Formula & Space group & System & Functional & Remark & Result & experiment \\
\hline
W$_{2}$TiVO$_{8}$ & Pmmm & (001) in-plane biaxial strain of +1.5% & PBE & doubtful & average volume per atom 11.1 A^3/atom & - \\
CsCl-type AlCo & - & - & PBE & - & bulk elastic modulus 180 GPa & bulk modulus = 162 GPa \\
Ni & - & - & PBEsol & - & magnetic moment 0.63 μB/atom & saturation moment per atom = 0.606 μB (extrapolated to 0 K) \\
CsCl-type LuAu & - & (111) in-plane biaxial strain of -2% & r2SCAN & - & D(E) averaged from about 0.2 eV below to about 0.2 eV above E$_{F}$ 0.452 states/eV per atom; avg. Fermi velocity v$_{F}$ 7.843 10⁵ m/s; energy difference ΔE with respect to the unstrained lattice 10.19 meV atom⁻¹; half-trace of the in-plane stress tensor (compression negative) -3.494 GPa & - \\
ordered Sn$_{0.75}$Si$_{0.25}$O$_{2}$ & P2/m & under 5 GPa pressure & HSE06@PBE & - & calculated band gap 3.57 eV & - \\
NiAs-type CrTe & - & - & MS2 & - & D(E) averaged from about 0.2 eV below to about 0.2 eV above E$_{F}$ 0.592 states/eV per atom; avg. Fermi velocity v$_{F}$ 3.940 10⁵ m/s; spin polarization around the Fermi energy 38.37 %; largest on-site spin moment 3.244 Bohr magnetons & ordered moment = 2.45 μB (NiAs type, for Cr) \\
TiSiC$_{2}$ & P3m1 & - & GW (G₀W₀@PBE) & - & calculated direct band gap 1.755 eV & - \\
TaMo & P4/nmm & - & PBEsol & - & calculated band gap 0.00 eV & - \\
Y$_{2}$LuScO$_{6}$ & P3m1 & biaxially strained by +1.5% in the (0001) plane, cell otherwise fixed & PBE & doubtful & energy difference ΔE with respect to the unstrained lattice 6.402 meV atom⁻¹ & - \\
In$_{2}$AlN$_{3}$ & P$\bar{3}$m1 & under 4 GPa pressure & PBE & without LO-TO splitting & top zone-centre optical mode 602 cm^-1 & - \\
MnBi$_{2}$P$_{2}$I$_{2}$ & R$\bar{3}$m & (0001) in-plane biaxial strain of -1.5% & rev-vdW-DF2 & - & average volume per atom 27.1 A^3/atom & - \\
PbTi$_{2}$SnO$_{6}$ & P4/mmm & - & HSE06 & - & calculated direct band gap 2.265 eV & - \\
ordered NaGa$_{0.5}$Al$_{0.5}$O$_{2}$ & P$\bar{3}$m1 & - & LDA & - & formation energy -2.13 eV per atom & - \\
InS & P$\bar{6}$m2 & - & PBE+D3(BJ) & - & density 4.651 g/cm³; average nearest-neighbor distance ⟨d$_{NN}$⟩ 2.534 angstrom; lattice parameter along the a axis 3.882 angstrom; unit cell dimension c 16.07 angstrom; mean distance between the sulfur site and the 3 closest atoms 2.534 angstrom & InS (Pnnm): density = 5.18 g/cm³ \\
TiSiO$_{4}$ & F$\bar{4}$3m & - & GW (G₀W₀@PBEsol) & - & calculated direct band gap 7.263 eV & - \\
alpha-BiB3O6 & C2 & +1.5% biaxial strain in the (100) plane & PET-MAD-S 1.6 (machine-learned potential) & doubtful: it relaxed to a cell whose proportions differ from the given one's by over 8% & energy difference ΔE with respect to the unstrained lattice 1.115 meV atom⁻¹; half-trace of the in-plane stress tensor (compression negative) 1.042 GPa & - \\
ZnPb$_{2}$SiO$_{5}$ & P3m1 & - & rev-vdW-DF2 & - & density 7.515 g/cm³; average nearest-neighbor distance ⟨d$_{NN}$⟩ 2.069 angstrom; lattice parameter along the a axis 3.162 angstrom; unit cell dimension c 15.01 angstrom; mean distance between the silicon site and the 6 closest atoms 1.991 angstrom & - \\
Sn$_{3}$S$_{2}$Se & P2/m & cell parameters taken from Pb$_{3}$S$_{2}$Se & PBEsol & - & average nearest-neighbor distance ⟨d$_{NN}$⟩ 2.964 angstrom; mean distance between the tin site and the 6 closest atoms 2.981 angstrom & - \\
Mn$_{2}$Fe$_{3}$Ni$_{7}$ & Fmmm & (001) in-plane biaxial strain of -0.5% & PBEsol & - & average volume per atom 10.8 A^3/atom & - \\
ordered Hf$_{0.5}$Zr$_{0.5}$Mo$_{2}$ & F$\bar{4}$3m & under 10 GPa pressure & BLYP & - & D(E) averaged from about 0.2 eV below to about 0.2 eV above E$_{F}$ 0.553 states/eV per atom & - \\
Sr2HfRuO6 & P4/mmm & +3% biaxial strain in the (110) plane & PBE & - & average volume per atom 13.9 A^3/atom & - \\
cubic BaSnO$_{3}$ & Pm$\bar{3}$m & - & r2SCAN & - & density 7.137 g/cm³; average nearest-neighbor distance ⟨d$_{NN}$⟩ 2.239 angstrom; lattice parameter along the a axis 4.136 angstrom; mean distance between the tin site and the 6 closest atoms 2.068 angstrom & density = 7.24 g/cm³, a = 4.101 Å (cubic perovskite, powder, X-ray diffraction) \\
Pb$_{3}$ZrTi$_{2}$O$_{9}$ & Pm & - & PBEsol & - & average volume per atom 13.2 A^3/atom & - \\
YAlN$_{2}$ & P4/mmm & - & PW91 & - & hole effective mass (harmonic mean over directions) 0.236 mₑ & - \\
AlB$_{3}$N$_{4}$ & Imm2 & under 4.5 GPa pressure & r²SCAN+D4 & - & average volume per atom 9.0 A^3/atom & - \\
zinc-blende BAs & - & under +3.38% shear between [001] and [110] & TPSS & - & calculated band gap 1.01 eV & unstrained BAs (F-43m): band gap = 1.8 eV (approximate value) \\
ordered In$_{0.8}$Al$_{0.2}$P & R3m & - & GFN1-xTB (tight binding) & - & average volume per atom 25.4 A^3/atom & - \\
HfZr2SiO8 & P-4m2 & - & PBE & - & conduction-band effective mass 0.41 mₑ & - \\
hcp Li & - & uniaxial [11$\bar{2}$0] strain of +1% & PBEsol & - & D(E) averaged from about 0.2 eV below to about 0.2 eV above E$_{F}$ 0.492 states/eV per atom; avg. Fermi velocity v$_{F}$ 7.643 10⁵ m/s & - \\
Hf$_{3}$W$_{3}$C$_{5}$ & Cm & (001) in-plane biaxial strain of +0.5% & r2SCAN & - & lattice parameter along the a axis 5.503 angstrom; unit cell dimension b 9.514 angstrom; unit cell dimension c 5.482 angstrom; density 14.10 g/cm³; average nearest-neighbor distance ⟨d$_{NN}$⟩ 2.126 angstrom; min. W–1NN distance 2.065 angstrom & - \\
Ga$_{3}$Al$_{3}$PSb$_{5}$ & P3m1 & - & PET-MAD-S 1.6 (machine-learned potential) & - & C$_{44}$ 28.71 GPa; Voigt-Reuss-Hill Poisson ratio ν$_{VRH}$ 0.256; Vickers hardness predicted by an empirical model 4.821 GPa; polycrystalline longitudinal sound velocity 4.570 km/s; aggregate shear-wave velocity V$_{S}$ 2.618 km/s; Debye temperature from elastic constants 286.4 K & - \\
trigonal Te & - & uniaxial [11$\bar{2}$0] strain of +0.8% & WC & - & energy difference ΔE with respect to the unstrained lattice 0.190 meV atom⁻¹; uniaxial stress σ (positive in tension) 0.202 GPa & - \\